DFT results

- ordered GaSe₀.₅S₀.₅, two-dimensional structure: WC (remark: doubtful) electron affinity χ 3.46 eV
- Hf₂N₂S (P6₃/mmc): DFT-HSE06 calculated lowest direct band-gap energy E_dir 2.901 eV
- tetragonal SnO, initial space group Cmce: MACE-MPA-0 (machine-learned potential) (remark: doubtful: it includes the strain energy of another functional's geometry) relative energy vs. the Cmc21 polymorph -121.5 meV per atom
- O3-type NaCrO₂, pressurized to 5 GPa: DFT-PBE magnetization M 0.75 Bohr magnetons per atom
- AgMnW₂O₈ (C2/c): PBE+U largest on-site spin moment 3.990 μ_B
- CdSnGe2O7 (C2), +1% uniaxial strain along [100]: HSE06@PBE calculated lowest direct band-gap energy E_dir 3.831 eV
- BAs, two-dimensional structure: PBE+D3(BJ) calculated E_g 0.76 eV
- In4As3P (P-43m), +2.4% biaxial strain in the (001) plane: DFT-PBE theoretical density 5.042 g/cc, mean nearest-neighbour (NN) spacing 2.652 Å, minimum distance from As to its nearest neighbors 2.691 Å, longest As–X distance (X = first-shell neighbor) 2.693 Å, ε_⊥ (normal to the (001) plane) -2.644 %
- Bi2RuFeO6 (C2/m), at 4.5 GPa: MACE-MPA-0 (machine-learned potential) average volume per atom 12.6 A^3/atom
- In₂MnF₄ (I4/mmm): DFT-PBEsol average volume per atom 16.8 A^3/atom
- ScGaO₃ (R3̄): DFT (LDA) calculated lowest direct band-gap energy E_dir 4.433 eV
- NaLaTi₂O₆ (P4/mmm): DFT-PBEsol min. optical phonon freq. at Γ (imag. as negative) 35.29 1/cm
- ordered Hf₀.₅Zr₀.₅O₂ (I4̄m2): DFT (LDA) mean nearest-neighbour (NN) spacing 2.044 Å, length of lattice vector a 3.960 Å, lattice parameter c 10.50 Å, average distance from the Zr site to its 6 nearest neighbors 2.079 Å
- Pb₂SnTiO₆ (R3m): DFT-PBEsol average volume per atom 13.0 A^3/atom
- MnFePtCo₅ (Pmmm), -3.6% uniaxial deformation along [001]: DFT-PBEsol longest Co–X distance (X = first-shell neighbor) 2.640 Å, average transverse strain 0.720 %
- Sb₂Se₂Te, two-dimensional structure, -0.8% in-plane biaxial strain: HSE06@PBE (remark: doubtful) electron affinity χ 4.31 eV
- CrFeAl₂Ge₂ (P4̄m2), (100) in-plane biaxial strain of +3%: TPSS calculated E_g 0.00 eV
- Ti₂TaW₃ (P3m1), (0001) in-plane biaxial strain of +1.6%: DFT-PBEsol average volume per atom 16.3 A^3/atom
- 1T-SnSe₂, +1% uniaxial deformation along [11̄00]: DFT (LDA) E(ε) − E(0) 0.736 meV per atom, uniaxial stress (+ tensile, − compressive) 0.947 GPa
- Ir₂Ni₆TaSi₃ (Pm): DFT-r2SCAN electronic density of states near the Fermi level (within about 0.4 eV) 0.472 states/eV per atom
- L12 MnPt3 (Pm-3m): DFT-r2SCAN magnetization M 1.16 Bohr magnetons per atom [measured: saturation moment per atom 1.01 μB]
- ordered PbS₀.₅Se₀.₅ (R3̄m), pressurized to 1.5 GPa: DFT-PBE calculated lowest direct band-gap energy E_dir 0.380 eV [measured: PbS0.5Se0.5 (alloy, Fm-3m) at ambient pressure: band gap 0.33 eV (300 K)]
- AlB2-type HfB2 (P6/mmm): DFT-PBE average volume per atom 10.0 A^3/atom [measured: volume 9.90 Å³/atom (diffraction)]
- GeBiSbTe₄ (P2), (001) in-plane biaxial strain of -2.4%: DFT-PBE length of lattice vector a 7.231 Å, unit-cell parameter b 8.944 Å, lattice parameter c 7.541 Å, theoretical density 6.567 g/cc, mean nearest-neighbour (NN) spacing 2.888 Å, minimum distance from Bi to its nearest neighbors 2.971 Å